Simulation summary

[PBEsol] LiF (remark: without LO-TO splitting): highest zone-center phonon frequency = 315 cm-1; vs experimental value: highest zone-centre phonon = 305.2 cm⁻¹
[PBEsol] wurtzite ZnO (space group P63mc), +2.4% biaxial strain in the (0001) plane: volume = 12 Å³/atom; vs experimental value: unstrained ZnO (P63mc): volume = 11.80 Å³/atom (diffraction)
[PET-OMAD-S (machine-learned potential)] CdZnS2 (space group P3m1): bulk modulus = 66 GPa
[LDA] cadmium thiogallate (CdGa2S4): mean electron effective mass = 0.21 m_e; vs experimental value: electron mass = 0.19 m_e (single crystal, in the basal plane, 10 K, analysis of measured exciton spectra)
[PBEsol] TiMo2Pt (space group P42/mmc): lowest optical phonon at the zone centre (negative if imaginary) = 58.91 cm⁻¹
[LDA] L12 Pt3Sn, at 6 GPa: volume = 15 Å³/atom; vs experimental value: Pt3Sn (Pm-3m) at ambient pressure: volume = 16.00 Å³/atom (diffraction)
[AM05] Au2AgSn (space group P-6m2): density of states within about 0.2 eV of the Fermi level = 0.492 states/eV per atom, mean Fermi velocity = 7.718 10⁵ m/s
[PBEsol] LuAuGe (space group P6_3mc, hexagonal) (remark: doubtful): resistivity from phonons at 300 K (in the basal plane) = 56.65 μΩ cm, resistivity from phonons at 300 K (along c) = 127.8 μΩ cm, electron-phonon coupling constant λ = 0.156, electrons' mean free path at 300 K = 18.27 nm; vs experimental value: resistivity = 90 μΩ cm (polycrystal, 300 K)
[Vashishta (force field)] InP, (111) biaxial strain, ε = +0.75%: energy relative to the unstrained cell = 1.154 meV/atom, mean in-plane stress, positive in tension = 0.965 GPa
[r2SCAN] ScAg2 (space group I4/mmm, tetragonal), keeping the ScCu2 lattice: density of states within about 0.2 eV of the Fermi level = 0.293 states/eV per atom, mean Fermi velocity = 6.107 10⁵ m/s
[PET-OMAD-S (machine-learned potential)] L12 ScAl3 (space group Pm-3m): longitudinal speed of sound in a polycrystal = 7.310 km/s, transverse speed of sound in a polycrystal = 4.476 km/s, elastic Debye temperature = 573.7 K
[PBE] NiAs-type PtSn (space group P63/mmc), -1.2% biaxial strain in the (0001) plane: calculated band gap = 0.0 eV; vs experimental value: unstrained PtSn (B8_1, P63/mmc): band gap = 0 eV (a metal, no gap)